Calculations on Zr2PdS6 in P-1 (on the lattice of Ti2PdS6) with HSE06+D3 yield a calculated band gap of 0.81 eV.
With HSE06+D3(BJ), we obtain for monoclinic C6H8N2O2 in P21/c, No. 14 a calculated band gap of 3.25 eV.
With r2SCAN-L, we obtain for tetragonal Pt5AlGe in P4/mmm, No. 123 a calculated band gap of 0.00 eV.
With PBEsol, we obtain for tetragonal CaZrPb2O6 in P4mm, No. 99 (in the CaTiPb2O6 lattice) a calculated band gap of 1.02 eV.
Calculations on KMgBiI6 in P312 with PBEsol yield a calculated band gap of 2.75 eV.
With TM, we obtain for tetragonal TiAg3 in I4/mmm, No. 139 a calculated band gap of 0.00 eV.
Calculations on rock-salt cadmium(II) oxide (+1.5% [001] uniaxial strain) with HSE03 yield a calculated band gap of 0.58 eV. When unstrained CdO (Fm-3m) is measured, the optical gap is 2.5 eV.
Calculations on CaFeBi2O6 in R3 with PBEsol yield a calculated band gap of 0.00 eV.
With r2SCAN, we obtain for orthorhombic HgPb3Se2Te2 in Cmmm, No. 65 (under biaxial strain of +2.4% in the (010) plane) a calculated band gap of 0.00 eV.
Calculations on In4Ga3N2As5 in R3m with HSE06 yield a calculated band gap of 0.00 eV.
With PBEsol, we obtain for NaCd4Bi3 in P4/mmm a calculated band gap of 0.00 eV.
With PBEsol, we obtain for trigonal ordered Cd0.5Zn0.5Se in P3m1, No. 156 a calculated band gap of 0.62 eV. In the lab, Cd0.5Zn0.5Se (alloy, F-43m) shows a band gap of 2.1 eV (experimental value quoted from Adachi's 2009 compilation).
Calculations on D022 NbPd3 (at a pressure of 8 GPa) with AM05 yield a calculated band gap of 0.00 eV.
Calculations on Fe3Ir3Co8 in Cmmm (-3% uniaxial strain along [010]) with r2SCAN yield a calculated band gap of 0.00 eV.
With PBEsol+SOC, we obtain for hexagonal EuPt5 in P6/mmm, No. 191 a calculated band gap of 0.00 eV.
With HSE06, we obtain for monoclinic BaTa2Se2S4 in Cm, No. 8 (at a pressure of 2 GPa) a calculated band gap of 1.66 eV.
Calculations on AuNa2AsS4 in Pmn21 (on the lattice of AgNa2AsS4) with HSE06 yield a calculated band gap of 2.00 eV.
With HLE16, we obtain for Li2PbSnS2Se2 in C2 a calculated band gap of 2.39 eV.
Calculations on MgHg4Zn3S8 in P3m1 with revM06 yield a calculated band gap of 2.98 eV.
Calculations on monoclinic AsSe2 in C2/m, No. 12 with HSE06+D3(BJ) yield a calculated band gap of 1.11 eV.
Calculations on Sc6Sn2S in P-3m1 with PBEsol yield a calculated band gap of 0.00 eV.
With HSE06+D3(BJ), we obtain for orthorhombic zirconium triselenide in Cmcm, No. 63 (under biaxial strain of -3% in the (010) plane) (remark: doubtful) a calculated band gap of 0.46 eV. In experiments on unstrained ZrSe3 (ZrSe3 type, P21/m), the optical gap is 1.25 eV.
Calculations on rhombohedral bismuth(III) telluride (+2.4% [0001] uniaxial strain) with HISS yield a calculated band gap of 1.13 eV. Experiment gives unstrained Bi2Te3 (rhombohedral tetradymite, R-3m) a band gap of 0.13 eV (earlier experiments).
Calculations on Sn3S in Pmm2 (+1% biaxial strain in the (001) plane) with r2SCAN yield a calculated band gap of 0.00 eV.
With HSE06, we obtain for trigonal Pb2Cd3SnTe6 in P3m1, No. 156 a calculated band gap of 0.00 eV.
With HSE06+D3, we obtain for orthorhombic chromium diiodide in Cmc21, No. 36 a calculated band gap of 2.14 eV.
Calculations on orthorhombic V2WSi6 in C222, No. 21 (+1% [001] uniaxial strain) with HSE06 yield a calculated band gap of 0.00 eV.
With DD-PBE0, we obtain for rhombohedral SrPdSb2O6 in R3, No. 146 a calculated band gap of 1.48 eV.
Calculations on B-tantala in C2/c, No. 15 with evGW0@r2SCAN yield a calculated band gap of 4.89 eV. In the lab, Ta2O5 (phase not stated) shows a band gap of 3.9 eV.
Calculations on rhombohedral In3Te4 in R-3m, No. 166 (+4.5% shear, axes [11-20] and [0001]) with HSE06+D3(BJ) yield a calculated band gap of 0.00 eV.
Calculations on monoclinic Ba2SrIn2As4 in C2/m, No. 12 (under biaxial strain of +2.4% in the (001) plane) with HSE06 yield a calculated band gap of 0.59 eV.
With HSE06, we obtain for KLi3S2 in R-3m a calculated band gap of 4.48 eV.